{"formula": "cubic BaZrO3", "sg": "Pm-3m", "xc": "GGA-PBEsol", "remark": "without LO-TO splitting", "highest zone-center phonon frequency [cm-1]": 502, "experiment": "highest zone-centre phonon = 516 cm⁻¹ (cubic perovskite, single crystal, infrared reflectivity with Kramers-Kronig analysis)"}
{"formula": "SnHg2S2Te", "sg": "I4/mmm, No. 139", "xc": "rMS-RPBEl", "formation energy [eV/atom]": 0.02}
{"formula": "HfTi3O8", "sg": "Cm", "case": "+1% biaxial strain in the (001) plane", "xc": "r2SCAN meta-GGA", "hole mass (harmonic mean over directions) [m_e]": 2.843, "energy relative to the unstrained cell [meV/atom]": 1.957, "mean in-plane stress, positive in tension [GPa]": 2.844}
{"formula": "orthorhombic VInO4", "case": "15 GPa", "xc": "HSE06 hybrid DFT", "theoretical smallest direct gap [eV]": 3.943}
{"formula": "Pt6Pd2Si", "sg": "Immm, No. 71", "case": "uniaxial [010] strain of -0.5%", "xc": "GGA-PBEsol", "volume [Å³/atom]": 14.6}
{"formula": "Mo4S3SeTe4", "sg": "P3m1", "case": "+3% biaxial strain in the (0001) plane, other dimensions held", "xc": "rev-vdW-DF2", "energy relative to the unstrained cell [meV/atom]": 22.43, "mean in-plane stress, positive in tension [GPa]": 5.311}
{"formula": "MnCo3Ga2", "sg": "P-3m1", "xc": "TPSS", "density of states within about 0.4 eV of the Fermi level [states/eV per atom]": 0.615, "spin polarisation near the Fermi level [%]": 36.08, "largest spin moment on one atom [μB]": 2.950}
{"formula": "ordered BaLaCuSe1.5S1.5", "sg": "Pm, No. 6", "case": "+4.5% (001) biaxial strain, out-of-plane dimension fixed", "xc": "GGA-PBEsol", "mean electron effective mass [m_e]": 0.63}
{"formula": "SnInCu", "sg": "R-3m, No. 166", "xc": "vdW-DF2", "remark": "doubtful: it includes the strain energy of another functional's geometry", "formation energy [eV/atom]": 0.30}
{"formula": "Al3Pt2", "sg": "P6_3/mmc, No. 194", "case": "9 GPa", "xc": "r2SCAN meta-GGA", "density of states within about 0.2 eV of the Fermi level [states/eV per atom]": 0.367}
{"formula": "NiMo8", "sg": "I4/mmm, No. 139", "xc": "r2SCAN meta-GGA", "bulk modulus [GPa]": 260}
{"formula": "WZr8", "sg": "I4/mmm, No. 139", "case": "biaxial ε_∥ = -1%, (001) plane", "xc": "r2SCAN meta-GGA", "density of states within about 0.2 eV of the Fermi level [states/eV per atom]": 1.559, "energy relative to the unstrained cell [meV/atom]": 1.102, "mean in-plane stress, positive in tension [GPa]": -0.847}